Q: What does HSE06 give for CaF₆LiY (space group P3)?
A: The calculated energy band gap is 10.4 eV.

Task: estimate the r2SCAN+U+rVV10 result for KVMoCl6 (space group P1).
Answer: total magnetic moment per atom 0.0 μB per atom

Q: What does r2SCAN+D4 give for CuF (copper(I) fluoride) (space group P3₁21)?
A: The D_calc is 5.79 g/cc.

Q: What does HSE06 give for MgMo2O7 (space group C2)?
A: The volume is 27 Å³ per atom.
As measured, MgMo2O7 (P21/c) has a volume of 15.68 Å³/atom (diffraction).

Task: estimate the r2SCAN result for LiP₃Rh₆Si (space group P6̄m2).
Answer: formation energy -0.9 eV/atom

Q: What does PBE give for orthorhombic iridium monosilicide?
A: The bulk modulus B is 210 GPa.

Q: What does r2SCAN+U give for Fe₂Li₂NiO₅ (space group C2/c)?
A: The D_calc is 4.91 g/cc and the E_compound − E_competing phases is 4 meV/atom.

Q: What does r2SCAN+rVV10 give for CsFeMgTe₃ (space group Cmcm)?
A: The formation energy is -0.7 eV/atom.

Q: What does r2SCAN give for Mg₅Zr (space group P6̄2m)?
A: The formation energy is 0.1 eV/atom.

Q: What does r2SCAN give for CdCl₄Na₂ (space group Imma)?
A: The volume is 26 Å³ per atom.

Task: estimate the PBE result for EuPdTl₂ (space group Cmcm).
Answer: volume 26 Å³ per atom
As measured, it has a volume of 24.55 Å³/atom (diffraction).

Q: What does PBE give for YScN2 (space group R-3m)?
A: The volume is 13 Å³ per atom.

Task: estimate the r2SCAN result for ThMn2Al2 (space group I4/mmm).
Answer: total magnetic moment per atom 0.0 μB per atom

Task: estimate the r2SCAN+U result for MnO₆Ti₃ (space group P1).
Answer: formation energy -3.0 eV/atom

Q: What does r2SCAN+U give for KFeO₂ (potassium ferrite) (space group Pna2₁)?
A: The total magnetic moment per atom is 0.0 μB per atom.

Q: What does HSEsol give for NaSe₂Ta (space group P6₃/mmc)?
A: The calculated min. direct gap is 1.73 eV, the D_calc is 7.68 g/cc and the E_compound − E_competing phases is -23 meV/atom.

Q: What does r2SCAN+rVV10 fit to orders give for CoCrO₃ (space group R3c) (transition: Curie)?
A: The Weiss temperature θ from a fit to spin-configuration energies is 171 K, the magnon bandwidth W from a fit to the energies of magnetic configurations is 50 meV and the spin wave stiffness coefficient from exchange constants fitted to spin configurations is 65 meV Å².

Task: estimate the r2SCAN+rVV10 result for OsPS (space group P2₁/c).
Answer: total magnetic moment per atom 0.0 μB per atom

Task: estimate the r2SCAN result for AlBa₂O₆Ru (space group P4/mmm).
Answer: D_calc 6.71 g/cc, E_compound − E_competing phases 31 meV/atom and E_coh per atom 5.60 eV/atom

Task: estimate the r2SCAN+rVV10 result for rhombohedral Sb2Te3 (space group R-3m).
Answer: D_calc 6.33 g/cc, E_compound − E_competing phases -36 meV/atom and E_coh per atom 2.75 eV/atom
Experimentally, it has a density of 6.44 g/cm³ (tetradymite) and a cohesive energy of 2.53 eV per atom (heats of formation).

Q: What does HSEsol give for CdRbSb (space group P4/nmm)?
A: The formation energy is -0.5 eV/atom.

Q: What does r2SCAN+U give for KCrO₂ (potassium chromite) (space group Fd3̄m)?
A: The formation energy is -2.0 eV/atom.

Task: estimate the r2SCAN result for Be6O3(BO3)2 (space group C2/c).
Answer: total magnetic moment per atom 0.0 μB per atom

Q: What does HSE06+D3 give for Ba2LaBiO6 (space group R-3)?
A: The total magnetic moment per atom is 0.0 μB per atom.